Calculated properties

DFT (PBEsol) gives Co4MoTi in #216 a theoretical density of 9.046 g cm⁻³, an average nearest-neighbor distance ⟨dNN⟩ of 2.436 angstrom, a length of lattice vector a of 6.532 angstrom and an average distance from the Mo site to its 16 nearest neighbors of 2.739 angstrom.
PET-OMat-S (machine-learned potential) gives wurtzite CdSe in P63mc an average volume per atom of 29.9 A^3/atom. In the lab, it shows a volume of 28.05 Å³/atom (diffraction).
PET-OMat-S (machine-learned potential) gives Ti4Ni3P8 in P-4m2 (-1.6% biaxial strain in the (001) plane) an average volume per atom of 13.3 A^3/atom.
AM05 gives Ti in Fm-3m an average volume per atom of 16.7 A^3/atom. Measurements on Ti (P63/mmc) find a volume of 17.66 Å³/atom (diffraction).
DFT (PBEsol) predicts that PtNi3 in P2/m has a density of states within about 0.2 eV of the Fermi energy of 1.457 states/eV per atom, an average electron speed at the Fermi level of 2.691 10⁵ m/s, a spin polarization P close to the Fermi level of -55.93 % and a highest spin moment of any atom of 0.718 μ_B.
DFT (r2SCAN) gives Sc3AlN4 in Pm (on the lattice of In3AlN4) an average nearest-neighbor distance ⟨dNN⟩ of 2.036 angstrom and an average distance from the Sc site to its 4 nearest neighbors of 2.133 angstrom.
PBE+D3(BJ) gives MoWS4 in #164 (ε_biax = -2% in the (0001) plane) a length of lattice vector a of 3.088 angstrom, a lattice parameter c of 24.36 angstrom, a theoretical density of 6.736 g cm⁻³, an average nearest-neighbor distance ⟨dNN⟩ of 2.391 angstrom, a distance from sulfur to the closest atom in its first coordination shell of 2.386 angstrom and a longest S–neighbour distance in the first coordination sphere of 2.395 angstrom.
DFT (PBE) predicts that Co2MgO4 in #59 has a formation energy from the elements of -1.47 eV/atom.
revTPSS gives Li7NaO4 in #8 (remark: doubtful: it includes the strain energy of another functional's geometry) a formation energy from the elements of -1.72 eV/atom.
CHGNet 0.3.0 (machine-learned potential) predicts that VHfSr3O7 in #107 has a lowest zone-center optical phonon frequency (negative if imaginary) of 67.40 cm⁻¹.
MACE-MPA-0 (machine-learned potential) predicts that Mg2BeS2Se in #156 has a formation energy from the elements of -1.09 eV/atom.
HSE06@PBE gives hexagonal ZnSe (uniaxial strain ∥ [0001]: +0.8%) a calculated E_gap of 2.10 eV. In experiments on unstrained ZnSe (wurtzite, P63mc), the band gap is 2.8 eV (0 K, direct).
DFT (LDA) predicts that IrRu5 in #187 (uniaxial strain ∥ [1-100]: +2.4%) has an elastic strain energy of 12.69 meV atom⁻¹ and a σ_uniaxial (tensile > 0) of 12.59 GPa.
r²SCAN+rVV10 predicts that PdNiSi2 in #4 (P = 8 GPa) has a DOS at the Fermi level of 0.228 states/eV per atom.
PBE+U gives Mn3PbNi4O12 in #204 a highest spin moment of any atom of 3.890 μ_B.
DFT (r2SCAN) predicts that Sn in #220 (remark: doubtful) has an average volume per atom of 27.6 A^3/atom. Experiment gives Sn (I41/amd) a volume of 27.05 Å³/atom (diffraction).